DFT results

r2SCAN meta-GGA predicts that the zinc arsenide Zn3As2 (P-1, No. 2) has a mean atomic volume of 20 Å3/atom. As measured, Zn3As2 (Pn-3m) has a volume of 19.61 Å³/atom (diffraction).
r²SCAN+rVV10 gives Ga2GeAs2 (Imm2, No. 44) a mean atomic volume of 23 Å3/atom.
r²SCAN+rVV10 predicts that PtSi2As2 (P2_1/c, No. 14) has a mean atomic volume of 18 Å3/atom.
r2SCAN meta-GGA predicts that A15 V3Si has a mean atomic volume of 13 Å3/atom. Experiment gives it a volume of 13.30 Å³/atom (diffraction).
r2SCAN meta-GGA gives the copper magnesium aluminum sulfide Cu12MgAl3S16 (I-43m, No. 217) a mean atomic volume of 18 Å3/atom.
r2SCAN meta-GGA gives the vanadium carbide V2C (P4_2/mnm, No. 136) a mean atomic volume of 11 Å3/atom. In the lab, V2C (Pbcn) shows a volume of 10.99 Å³/atom (diffraction).
r2SCAN meta-GGA gives TiV2Ni6 (Immm) a mean atomic volume of 11 Å3/atom.
r2SCAN meta-GGA gives RaSiO3 (P-1) a mean atomic volume of 17 Å3/atom.
DFT-LDA gives monoclinic Co3Se4 a mean atomic volume of 15 Å3/atom. Experiment gives it a volume of 16.40 Å³/atom (diffraction).
r²SCAN+rVV10 gives the yttrium indium selenide Y3InSe6 (Cmc2_1, No. 36) a mean atomic volume of 27 Å3/atom.
r²SCANh gives the strontium niobium oxide SrNb2O6 (P2_1/c, No. 14) a mean atomic volume of 13 Å3/atom. As measured, it has a volume of 13.18 Å³/atom (diffraction).
HSE06 hybrid DFT predicts that Cu2SiS3 (Cmc21) has a mean atomic volume of 18 Å3/atom.
r²SCANh predicts that MgZnIn4Ge2N8 (Pc, No. 7) has a mean atomic volume of 13 Å3/atom.
r²SCAN+rVV10 gives Th3P4-type La3S4 a mean atomic volume of 24 Å3/atom. Experimentally, La3S4 (I-43d) has a volume of 23.76 Å³/atom (diffraction).
r²SCANh gives GeWO4 (Pna2_1, No. 33) a mean atomic volume of 13 Å3/atom.
r2SCAN meta-GGA gives the calcium zinc oxide CaZn3O4 (Pmn2_1, No. 31) a mean atomic volume of 13 Å3/atom.
r2SCAN meta-GGA gives Fe2Co7Al2B8 (Imm2) a mean atomic volume of 8 Å3/atom.
r²SCAN+rVV10 predicts that the magnesium cadmium telluride Mg2CdTe3 (Imm2, No. 44) has a mean atomic volume of 34 Å3/atom.
r²SCAN+U predicts that BaCo2(PO4)2 (R-3, No. 148) has a mean atomic volume of 12 Å3/atom. In experiments on it, the volume is 12.15 Å³/atom (298 K, diffraction).
r2SCAN meta-GGA predicts that BeSiP2 (Pmc21) has a mean atomic volume of 17 Å3/atom.
r2SCAN meta-GGA predicts that IrSiSe (P21/c) has a mean atomic volume of 17 Å3/atom.
r²SCAN+rVV10 predicts that the samarium nickel arsenide Sm6Ni20As13 (P-6, No. 174) has a mean atomic volume of 15 Å3/atom.
r²SCAN+rVV10 predicts that the lead bismuth telluride Pb7Bi4Te13 (P-1, No. 2) has a mean atomic volume of 36 Å3/atom.
r2SCAN meta-GGA gives Ru3RhSb9Te3 (R3) a mean atomic volume of 25 Å3/atom.
r2SCAN meta-GGA gives the lanthanum scandium oxide La2Sc2O5 (Pnma, No. 62) a mean atomic volume of 15 Å3/atom.
HSE06 hybrid DFT predicts that the sodium copper vanadium oxide Na2CuVO4 (Pmn2_1, No. 31) has a mean atomic volume of 14 Å3/atom.
r²SCAN+U gives W3Si2O12 (C2/c, No. 15) a mean atomic volume of 16 Å3/atom.
r²SCAN+U gives Cs5AgNi2Al2O10 (Fmm2) a mean atomic volume of 22 Å3/atom.
r2SCAN meta-GGA predicts that Po2Te (C2) has a mean atomic volume of 38 Å3/atom.
r2SCAN meta-GGA gives the barium rhenium oxide BaRe2O8 (Fddd, No. 70) a mean atomic volume of 16 Å3/atom.
r²SCAN+rVV10 predicts that Bi2O2ICl (Pmma, No. 51) has a mean atomic volume of 23 Å3/atom.
r2SCAN meta-GGA predicts that ordered CsI0.5Cl2.5 (P2_1/m, No. 11) has a mean atomic volume of 36 Å3/atom.